Calculated properties

| compound | space group | case | measured | functional | result |
|---|---|---|---|---|---|
| cubic In | No. 225 | - | In (I4/mmm): volume 25.49 Å³/atom (diffraction) | r2SCAN | atomic volume 26 Å³/atom |
| ordered Hf₀.₅Zr₀.₅Se₂ | - | sheet, uniaxially strained by +1.5% along a shortest lattice vector | - | LDA | orientationally averaged effective hole mass (harmonic average) 0.154 m_e |
| ordered SnPtS₂Te₁.₅Se₀.₅ | - | sheet, uniaxial strain of +4.5% parallel to the shortest primitive vector, no Poisson relaxation | - | MACE-MPA-0 (machine-learned potential) | strain energy per atom 15.13 meV per atom; uniaxial stress (tension positive) 2.524 N/m |
| trigonal ordered ZnS₀.₅Te₀.₅ | No. 156 | - | - | PBEsol | atomic volume 23 Å³/atom |
| BaNiSnTe4 | I-4 | - | - | PBEsol | DOS within ~0.2 eV of EF 0.419 states/eV per atom |
| hexagonal close-packed Mo | - | - | - | PBEsol | DOS within ~0.2 eV of EF 1.278 states/eV per atom |
| zinc-blende InP | F-43m | -4.5% biaxial strain in the (001) plane | unstrained InP (F-43m): volume 25.41 Å³/atom (diffraction) | SCAN | atomic volume 24 Å³/atom |
| monoclinic GeC₃O₈ | No. 5 | - | - | SCAN | computed band-gap energy 4.9 eV |